crystal & symmetry & system & experiment & theory & result \\
\hline
monoclinic ordered Sn$_{0.5}$Ge$_{0.5}$S & Cm & - & - & DFT (PBE) & average nearest-neighbor distance at the 6-coordinate S site 2.873 Å \\
demicheleite-(Cl) (BiSCl) & Pnma & +1.5% biaxial strain in the (001) plane & - & PBE+D3(BJ) & strain energy E$_{s}$ 1.176 meV/atom; half-trace of the in-plane stress tensor (compression negative) 0.515 GPa \\
orthorhombic Mg$_{3}$NiC$_{4}$ & Immm & - & - & PET-OMat-S (machine-learned potential) & Hill-averaged shear modulus G$_{H}$ 73.05 GPa; Hill-averaged Young's modulus 182.3 GPa; ν$_{VRH}$ 0.248; longitudinal sound velocity v$_{l}$ (polycrystalline) 7.933 km/s; transverse sound velocity v$_{t}$ of the polycrystalline aggregate 4.595 km/s; θ$_{D}$ from elastic constants 687.3 K \\
cubic AlB$_{3}$As$_{4}$ & P-43m & -4.5% biaxial strain in the (001) plane & - & GW (G0W0 from PBEsol) & calculated E$_{gap}$ 0.69 eV \\
rock salt tin monophosphide & - & +1.5% uniaxial strain along [001] & - & DFT (PBEsol) & mean atomic volume 21.2 A^3/atom \\
BaSrTi2O6 & Pm & - & - & DFT (PBEsol) & average electron effective mass 0.75 m₀ \\
orthorhombic RuNbO$_{4}$ & Cmmm & - & - & r2SCAN meta-GGA & total magnetic moment per atom 0.20 μB per atom \\
high-temperature hexagonal cesium copper trichloride & P6$_{3}$/mmc & at 3 GPa & CsCuCl3 (P6122) at ambient pressure: volume = 26.94 Å³/atom (diffraction) & SevenNet-0 (machine-learned potential) & mean atomic volume 24.2 A^3/atom \\